Simulation summary

At the r²SCAN level, cubic ReHgO₃ (#221) shows a cell length a of 3.913 Å.
At the GGA-PBE level, Sn substituting for Hf in HfO2 (P42/nmc) (under +0.75% of biaxial strain in the (001) plane, 1 in 8) shows a cell length a of 3.616 Å, a cell length c of 5.225 Å, an average bond length at the dopant site (4 nearest neighbors) of 2.031 Å and a volumetric strain based on volume per atom of 0.208 %.
At the GGA-PBE level, Bi substituting for Sn in Ca2SnO4 (Pbam) (1 in 4) shows a cell length a of 5.820 Å, a lattice parameter b of 9.899 Å, a cell length c of 3.342 Å, an average bond length at the dopant site (6 nearest neighbors) of 2.272 Å and a volumetric strain based on volume per atom of 2.409 %.
According to DFT-LDA, FeNi4 (Immm) has a cell length a of 2.427 Å, a lattice parameter b of 3.449 Å, a cell length c of 12.16 Å, a ρ of 9.485 g/cc, a mean NN distance of 2.422 Å and a smallest interatomic separation of 2.421 Å. When Fe0.2Ni0.8 (alloy, fcc, Fm-3m) is measured, the density is 8.65 g/cm³ (298 K).
According to GGA-PBEsol, Al2Si2O7 (C2/c) has a cell length a of 6.928 Å, a lattice parameter b of 7.682 Å, a cell length c of 9.426 Å, a ρ of 3.161 g/cc, a mean NN distance of 1.651 Å and a lattice angle β of the conventional cell of 111.5 °. Measurements on Al2Si2O7 (metakaolinite) find a density of 2.6 g/cm³ (298 K).
At the GGA-PBE level, a S-on-N substitution (site 2 of 4) in alpha-Si₃N₄ (1-in-16 replacement) shows a cell length a of 8.014 Å, a cell length c of 5.638 Å, an average bond length at the dopant site (3 nearest neighbors) of 2.092 Å and a volumetric strain based on volume per atom of 4.737 %.
At the GGA-PBE level, hexagonal Pt₂Si₃ (#194) shows a cell length a of 3.940 Å and a cell length c of 12.10 Å. As measured, Pt2Si3 (P63/mmc) has a = 3.841, c = 11.924 Å (film, X-ray diffraction).
At the r²SCAN level, HfZrO4 (Pc) shows a cell length a of 5.068 Å, a lattice parameter b of 5.042 Å, a cell length c of 5.254 Å, a ρ of 8.254 g/cc, a mean NN distance of 2.061 Å and a lattice angle β of the conventional cell of 90.19 °.
According to GGA-PBEsol, orthorhombic AlB₂N₂P (#44) has a cell length a of 2.662 Å, a lattice parameter b of 2.928 Å, a cell length c of 13.91 Å, a ρ of 3.297 g/cc, a mean NN distance of 1.690 Å and a smallest interatomic separation of 1.572 Å.
According to r²SCAN, a La-on-Mg substitution in trigonal ordered Mg₀.₂₅Zn₀.₇₅O (#156) (1-in-4 replacement) has a cell length a of 3.322 Å, a cell length c of 10.45 Å, an average bond length at the dopant site (4 nearest neighbors) of 2.241 Å and a volumetric strain based on volume per atom of 5.227 %.
According to PBE+D3(BJ), a Te-on-Br substitution in tetragonal CuSr₂O₂Br₂ (#139) (1-in-10 replacement) has a cell length a of 4.017 Å, a cell length c of 17.04 Å, an average bond length at the dopant site (5 nearest neighbors) of 3.080 Å and a volumetric strain based on volume per atom of 0.867 %.
At the GGA-PBEsol level, Bi substituting for Pb in Ca2Au2Pb (P4/mbm) (1 in 6) shows a cell length a of 7.953 Å, a cell length c of 3.844 Å, an average bond length at the dopant site (14 nearest neighbors) of 3.485 Å and a volumetric strain based on volume per atom of 0.258 %.
According to GGA-PBEsol, trigonal ordered Ta₀.₅Nb₀.₅N (#164) has a cell length a of 2.900 Å, a cell length c of 5.832 Å, a ρ of 11.80 g/cc, a mean NN distance of 2.211 Å and a smallest interatomic separation of 2.203 Å.
At the GGA-PBEsol level, an As-on-Ge substitution in orthorhombic ordered Ge₀.₁₂₅Si₀.₈₇₅ (#25) (1-in-4 replacement) shows a cell length a of 3.854 Å, a lattice parameter b of 7.709 Å, a cell length c of 5.456 Å, an average bond length at the dopant site (4 nearest neighbors) of 2.422 Å and a volumetric strain based on volume per atom of -0.364 %.
At the GGA-PBE level, monoclinic Mo₆C₅ (#12) shows a cell length a of 5.362 Å, a lattice parameter b of 9.344 Å, a cell length c of 5.319 Å, a ρ of 8.414 g/cc, a mean NN distance of 2.079 Å and a lattice angle β of the conventional cell of 109.7 °.
At the GGA-PBE level, TiNbSi4 (F222) shows a cell length a of 4.818 Å, a lattice parameter b of 8.331 Å, a cell length c of 8.638 Å, a ρ of 4.849 g/cc, a mean NN distance of 2.552 Å and a smallest interatomic separation of 2.533 Å.
At the GGA-PBEsol level, a Cd-on-Ga substitution in trigonal GaSc₂N₃ (#164) (1-in-4 replacement) shows a cell length a of 3.163 Å, a cell length c of 7.552 Å, an average bond length at the dopant site (6 nearest neighbors) of 2.290 Å and a volumetric strain based on volume per atom of 2.936 %.
At the GGA-PBE level, Fe2Co21B6 (Fm-3m) shows a cell length a of 10.41 Å.
According to r²SCAN, an In-on-Y substitution in cubic YF₃ (#221) (1-in-8 replacement) has a cell length a of 4.325 Å, an average bond length at the dopant site (6 nearest neighbors) of 2.107 Å and a volumetric strain based on volume per atom of -1.690 %.
According to GGA-PBEsol, a Mn-on-Zn substitution (site 3 of 3) in rhombohedral ordered Mg₀.₄Zn₀.₆O (#160) (doped with 16.7% manganese) has a cell length a of 3.240 Å, a cell length c of 39.57 Å, an average bond length at the dopant site (4 nearest neighbors) of 2.012 Å and a volumetric strain based on volume per atom of 1.040 %.
According to GGA-PBEsol, Mn substituting for Mo (site 1 of 2) in MoN (P63/mmc) (25% Mn) has a cell length a of 2.811 Å, a cell length c of 11.04 Å, an average bond length at the dopant site (6 nearest neighbors) of 2.075 Å and a volumetric strain based on volume per atom of -3.870 %.
At the GGA-PBEsol level, trigonal Sn₃SeTe₂ (#164) shows a cell length a of 4.373 Å and a cell length c of 10.66 Å.
According to GGA-PBEsol, a Ba-on-Sr substitution in tetragonal TlSr (#123) (doped at 1 in 16, biaxially strained by +2.4% in the (001) plane) has a cell length a of 4.121 Å, a cell length c of 3.919 Å, an average bond length at the dopant site (14 nearest neighbors) of 3.786 Å and a volumetric strain based on volume per atom of 0.656 %.
At the GGA-PBE level, cubic AlCo (#198) shows a cell length a of 4.593 Å.
At the r²SCAN level, an Al-on-Mg substitution in orthorhombic ordered Mg₀.₂₅Cd₀.₅Zn₀.₂₅Se (#38) (1-in-4 replacement) shows a cell length a of 4.218 Å, a lattice parameter b of 8.426 Å, a cell length c of 12.01 Å, an average bond length at the dopant site (4 nearest neighbors) of 2.427 Å and a volumetric strain based on volume per atom of 0.461 %.
According to DFT-LDA, a C-on-B substitution in hexagonal TiMgB₄ (#191) (doped with 25% carbon) has a cell length a of 2.905 Å, a cell length c of 6.871 Å, an average bond length at the dopant site (3 nearest neighbors) of 1.677 Å and a volumetric strain based on volume per atom of -4.434 %.
At the GGA-PBEsol level, rhombohedral ordered In₁.₅Ga₀.₅O₃ (#146) shows a cell length a of 5.387 Å and a cell length c of 14.22 Å.
At the rVV10 level, trigonal ordered WTaS₁.₅Se₂.₅ (#156) shows a cell length a of 3.370 Å, a cell length c of 25.68 Å, a ρ of 8.023 g/cc, a mean NN distance of 2.548 Å and a mean separation ⟨d⟩ between selenium and its 3 closest neighbors of 2.598 Å.
At the GGA-PBE level, TiSiO4 (C2) shows a cell length a of 9.227 Å, a lattice parameter b of 5.289 Å and a cell length c of 9.289 Å.
According to GGA-PBEsol, orthorhombic ordered Cs₀.₅K₀.₅Br₀.₅I₀.₅ (#25) (+1% biaxial strain in the (100) plane, indexed on the ordered cell) has a cell length a of 4.956 Å, a lattice parameter b of 5.049 Å and a cell length c of 7.543 Å.
At the r²SCAN level, HfSiC2 (P3m1) shows a cell length a of 3.319 Å and a cell length c of 10.97 Å.
According to GGA-PBEsol, Ag has a cell length a of 4.053 Å, a ρ of 10.77 g/cc, a mean NN distance of 2.866 Å and a mean separation ⟨d⟩ between silver and its 12 closest neighbors of 2.866 Å. Experiment gives it a = 4.09 Å (fcc, in calcined multiphase oxide composite powder, XRD Rietveld refinement) and a density of 10.5 g/cm³ (bulk).